{"formula": "MgCdV2O7", "sg": "C2", "xc": "PET-OMAD-S (machine-learned potential)", "volume [Å³/atom]": 13}
{"formula": "CoNi3Cu2In2", "sg": "Fmmm", "xc": "PET-OMat-S (machine-learned potential)", "volume [Å³/atom]": 13}
{"formula": "strontium triarsenide (SrAs3)", "sg": "C2/m", "xc": "r²SCANh", "volume [Å³/atom]": 26}
{"formula": "alpha-Ti", "sg": "P63/mmc", "case": "+1.5% biaxial strain in the (10-10) plane", "experiment": "unstrained Ti (P63/mmc): volume 17.64 Å³/atom (diffraction)", "xc": "PET-OMAD-S (machine-learned potential)", "volume [Å³/atom]": 17}
{"formula": "Cd3HgTe4", "sg": "Pm", "xc": "SevenNet-l3i5 (machine-learned potential)", "volume [Å³/atom]": 37}
{"formula": "K2Al2SeS3", "sg": "P1", "xc": "DFT-r2SCAN", "volume [Å³/atom]": 31}
{"formula": "ZnIn2SnP4", "sg": "I-42m", "xc": "DFT-HSE06", "volume [Å³/atom]": 24}
{"formula": "Ta2MoZn", "sg": "P4/mmm", "xc": "HSEsol", "volume [Å³/atom]": 16}
{"formula": "InAlN2", "sg": "R3m", "case": "+3% biaxial strain in the (10-10) plane", "xc": "DFT-r2SCAN", "volume [Å³/atom]": 13}
{"formula": "PdAuAgCu", "sg": "P4mm", "xc": "DFT-PBEsol", "volume [Å³/atom]": 15}
{"formula": "Ca2C", "sg": "Fm-3m", "xc": "PBEsol+SOC", "volume [Å³/atom]": 20}
{"formula": "Ca2SnGeS4", "sg": "P2/m", "xc": "DFT-PBEsol", "volume [Å³/atom]": 22}